Lattice constant a: calculated and measured

B20 PdAl: calculated: PBE 4.905 Å; PBEsol 4.85 Å; r²SCAN 4.864 Å | measured: 4.867 Å (FeSi type (B20), high-temperature phase)
antiperovskite Mn3GaC (Pm-3m): calculated: PBEsol 3.762 Å; PBE 3.806 Å | measured: 3.895 Å (antiperovskite)
Rb2PdH4 (P42/mnm): calculated: HSE06 5.891 Å; r²SCAN 5.863 Å | measured: 5.827 Å
Mg2Ni3Si Laves phase: calculated: r²SCAN 4.947 Å | measured: 5.004 Å
h-ZrRuP: calculated: PBE 6.469 Å; r²SCAN 6.448 Å; PBEsol 6.41 Å | measured: 6.459 Å (powder X-ray diffraction)
Eu2Sn2O7 (Fd-3m): calculated: PBEsol 10.49 Å | measured: 10.474 Å (pyrochlore)
CsBe2BO3F2 (R32): calculated: PBE 4.493 Å; PBEsol 4.466 Å; r²SCAN 4.459 Å | measured: 4.457 Å (293 K, diffraction); 4.439 Å (single crystal)
Re24Ti5 (I-43m): calculated: PBEsol 9.554 Å | measured: 9.595 Å (χ, αMn type, 83 at.% Re)
rock-salt HfN (Fm-3m): calculated: r²SCAN 4.519 Å; PBEsol 4.497 Å; HSE06 4.51 Å | measured: 4.518 Å (fcc); 4.527 Å (powder X-ray diffraction); 4.51 Å (cubic, combustion-synthesized powder)
LiCrS2 (P-3m1): calculated: LDA 3.42 Å | measured: 3.456 Å (filled CdI2 type)
vacancy-ordered double perovskite Rb2WCl6: calculated: r²SCAN 9.953 Å; PBEsol 9.838 Å | measured: 9.957 Å (293 K, diffraction); 10 Å (K2PtCl6 type, X-ray powder diffraction); 10.02 Å (synchrotron powder X-ray diffraction)
V5P3N (P63/mcm): calculated: r²SCAN 6.828 Å | measured: 6.88 Å (filled Mn5Si3 type)
2H-WSe2 (P63/mmc): calculated: PBEsol 3.271 Å; PBE 3.321 Å; HSE06 3.284 Å | measured: 3.29 Å (hexagonal)
Bi2Pd (I4/mmm): calculated: PBE 3.417 Å; PBEsol 3.362 Å; rev-vdW-DF2 3.402 Å | measured: 3.362 Å (β); 3.369 Å (tetragonal beta phase, single crystal, X-ray diffraction)
Mn2GaC MAX phase (P63/mmc): calculated: r²SCAN 2.885 Å | measured: 2.9 Å
G-phase Sc6Ni16Ge7: calculated: PBE 11.63 Å | measured: 11.6 Å (Mg6Cu16Si7 type); 11.663 Å (Mg6Cu16Si7 type)